* ordered Cd<sub>0.5</sub>Hg<sub>0.5</sub>S in No. 31: HISS+SOC calculated band gap 1.58 eV
* YSc<sub>3</sub>O<sub>8</sub> in No. 8, under biaxial strain of +1.6% in the (010) plane: DFT-PBEsol (remark: without LO-TO splitting) highest zone-center phonon 921 cm-1
* TaMo in No. 38: SevenNet-0 (machine-learned potential) formation energy -0.21 eV/atom
* InAl3AsSb3 in Amm2: PET-MAD-S 1.6 (machine-learned potential) bulk modulus 52 GPa
* Cu3Au-type PdCu<sub>3</sub>, pressure: 1.5 GPa: rSCAN density of states within about 0.2 eV of the Fermi level 0.361 states/eV per atom, mean Fermi velocity 7.331 10⁵ m/s
* ordered PdSeI<sub>0.5</sub>Br<sub>1.5</sub> in No. 6, with the lattice vectors of Pd<sub>2</sub>Te<sub>2</sub>IBr<sub>3</sub>: r2SCAN+rVV10 lowest optical phonon at the zone centre (negative if imaginary) -98.42 cm⁻¹
* ordered Mg<sub>0.5</sub>Cd<sub>0.5</sub>S<sub>0.5</sub>Se<sub>0.5</sub> in No. 156, pressure: 1.5 GPa: DFT-PBEsol lattice constant a 4.137 Å, lattice constant c 6.678 Å, density 4.156 g/cm³, mean distance to the nearest neighbour 2.475 Å, shortest distance from S to its first shell of neighbours 2.425 Å, longest distance from S to its first shell of neighbours 2.520 Å
* Cs2RbTlCl4 in I4/mmm: TASK electron effective mass 0.79 m_e
* Au<sub>2</sub>CdPbS<sub>2</sub>Se<sub>2</sub> in No. 42: r2SCAN+D3(BJ) (remark: doubtful: it includes the strain energy of another functional's geometry) formation energy -0.20 eV/atom
* SrLa2Te2F4 in I4/mmm: PBEsol+D3(BJ) calculated smallest direct gap 0.450 eV
* TaTiAu8 in Cmmm: DFT-PBEsol bulk modulus 176 GPa
* MgTe (magnesium telluride) in No. 216, +1.6% uniaxial deformation along [001]: DFT-PBEsol volume 33.5 Å³/atom [experiment: unstrained MgTe (P63mc): volume = 32.42 Å³/atom (diffraction)]
* PbSiTeO<sub>6</sub> in No. 149: DFT-PBEsol bulk modulus 121 GPa
* BaBe<sub>2</sub>PAs in No. 107: DFT-PBEsol formation energy -0.70 eV/atom
* FeF<sub>4</sub> (iron tetrafluoride) in No. 65, -0.75% uniaxial deformation along [100]: DFT-r2SCAN (remark: not the ground state) largest spin moment on one atom 3.190 μB
* Cu<sub>2</sub>MgGeS<sub>2</sub>Te<sub>2</sub> in No. 42, with the lattice vectors of Cu<sub>2</sub>CdGeS<sub>2</sub>Te<sub>2</sub>: DFT-PBEsol (remark: doubtful: the gap is so narrow that the bands may be crossed or inverted) calculated smallest direct gap 0.134 eV
* GeTiO<sub>4</sub> in No. 9, under biaxial strain of +2% in the (100) plane: DFT-r2SCAN (remark: doubtful: the cells may differ in a second way, such as a distortion that only some of them made, so their differences needn't come from the stated change) volume 20.8 Å³/atom
* CN in No. 58, +0.5% uniaxial deformation along [010]: DFT-r2SCAN (remark: without LO-TO splitting) highest zone-center phonon 1348 cm-1 [experiment: unstrained CN (Pbca): highest zone-centre phonon = 2340 cm⁻¹ (20 K, Raman spectroscopy)]
* cubic Heusler Mn<sub>3</sub>Ga: DFT-HSE06 (remark: not the ground state) calculated band gap 0.00 eV [experiment: Mn3Ga (tetragonal DO22, I4/mmm): band gap = 0 eV (a metal, no gap)]
* SrCd2SnSi in I4mm: BLYP formation energy -0.19 eV/atom
* RhPt2Al2 in C2/m: MACE-MPA-0 (machine-learned potential) volume 15.5 Å³/atom
* Mn4GaAl in Cmmm, -3.6% biaxial strain in the (001) plane: PET-OMat-S (machine-learned potential) lowest optical phonon at the zone centre (negative if imaginary) 207.4 cm⁻¹
* ordered In<sub>2</sub>Si<sub>1.5</sub>Ge<sub>0.5</sub>O<sub>7</sub> in No. 1: DFT-PBEsol (remark: doubtful: the cell isn't fully relaxed) bulk modulus 140 GPa
* InGa4P3As2 in I-4m2: r2SCAN+SOC volume 22.2 Å³/atom